First-principles data

Mn3O8Sr5 (space group #22) by r²SCAN+U → D_calc 5.13 g/cm^3
Lu4PdGa12 (space group Im-3m) by DFT-r2SCAN → formation energy from the elements -0.58 eV/atom
AlNiTh (space group #189) by DFT-r2SCAN → formation energy from the elements -0.60 eV/atom
O9P3Sc (space group #155) by DFT-r2SCAN → average volume per atom 18.0 Å3/atom [experiment: O9P3Sc (I-43d): volume = 14.33 Å³/atom (diffraction)]
monoclinic CLi2O3 by DFT-r2SCAN → D_calc 2.12 g/cm^3, energy relative to competing phases -230 meV/atom, cohesive energy 5.24 eV/atom [experiment: density = 2.11 g/cm³ (monoclinic, 298 K)]
TlRhSnBr6 (space group P3) by vdW-DF-cx → calculated E_gap 1.08 eV
F6Li2Ni (space group #136) by DFT-r2SCAN → D_calc 3.50 g/cm^3, energy relative to competing phases 9 meV/atom, cohesive energy 3.88 eV/atom
I2Li2O8 (space group #1) by DFT-r2SCAN → formation energy from the elements -0.76 eV/atom
Ag2GeS3 (space group #36) by a switching path (energies and Berry phases in r²SCAN) → intrinsic coercive electric field Ec 32.0 MV/cm
CoIMgO6 (space group #149), compare: mixture by DFT-PBE → DFT-PBE atomic volume 10.98 Å3/atom, PBE formation energy -1.042 eV/atom
orthoferrite EuFeO3 by r²SCAN+U → D_calc 7.31 g/cm^3 [experiment: density = 7.34 g/cm³ (orthorhombic)]
BiRbS2 (space group #166) by DFT-r2SCAN → average volume per atom 28.8 Å3/atom
FeLiO3 (space group #161) by r²SCAN+U → average volume per atom 8.8 Å3/atom
Fe2KS3 (space group #63) by DFT-r2SCAN → D_calc 2.75 g/cm^3, cohesive energy 3.90 eV/atom [experiment: density = 3.029 g/cm³ (rasvumite, calculated from cell, X-ray)]
BiF6K (space group #148) by DFT-HSE06 → calculated Eg^dir 5.48 eV, D_calc 4.42 g/cm^3, energy relative to competing phases 12 meV/atom
TlSrI3 (space group Cmcm) by r²SCAN+rVV10 → D_calc 5.30 g/cm^3, energy relative to competing phases 11 meV/atom, cohesive energy 3.19 eV/atom
PSn (space group #194), compare: mixture by RPBE → V_RPBE 36.09 Å3/atom, formation energy computed using the RPBE functional 0.022 eV/atom
Ce2Tl3 (space group P4/mbm) by DFT-r2SCAN → D_calc 9.72 g/cm^3, cohesive energy 3.18 eV/atom
InO6Sc3 (space group #146) by r²SCAN+rVV10 → magnetic moment 0.00 μB per atom
Ca2Cl4Cu3O2 (space group #139) by r²SCAN+rVV10 → maximum magnetic moment on an individual atom 0.50 μB, magnetic polarization J 0.00 T, E(lowest non-FM order) − E(FM) -83 meV per magnetic atom
YZn2 (space group #191) by DFT-r2SCAN → formation energy from the elements -0.44 eV/atom [experiment: YZn2 (Imma): formation enthalpy = -143.8 kJ/mol (powder, 298 K, zinc vapour pressure by dew point)]
AgCs2NbS4 (space group #82) by r²SCAN with spin-orbit coupling → VB-edge spin splitting Δv from r2SCAN 17 meV, r2SCAN spin splitting at the conduction band minimum 1 meV, r²SCAN conduction-band-edge Rashba constant 0.04 eV Å, valley splitting at the valence band maximum (r2SCAN) 17 meV
TlLu2AsSe2 (space group P-3m1), gap: HSE06, wavelength: 589, thickness: 500 by r²SCAN with independent particles and HSE06's gap, at 589 nm → n at 589 nm (for ħω < direct Eg) 3.59, refractive-index anisotropy Δn at 589 nm (when below the direct energy gap) 0.029
GdWB (space group P-62m) by DFT-r2SCAN → D_calc 11.77 g/cm^3, cohesive energy 5.74 eV/atom, total density of states (TDOS) at EF 0.58 per eV per atom